At the SevenNet-l3i5 (machine-learned potential) level, ZrSnSr2O6 (P4/mmm, tetragonal) shows a V/N of 14.4 A^3/atom. According to DFT (r2SCAN), Al4W (Cm, monoclinic) has a V/N of 15.8 A^3/atom. According to PET-OMAD-S (machine-learned potential), Y2Al2GeSi (C2/m) (-1.5% biaxial strain in the (100) plane) has a V/N of 19.0 A^3/atom. Measurements on W (Im-3m) find a volume of 15.85 Å³/atom (298 K, diffraction). At the DFT (r2SCAN) level, bcc wolfram shows a V/N of 16.0 A^3/atom.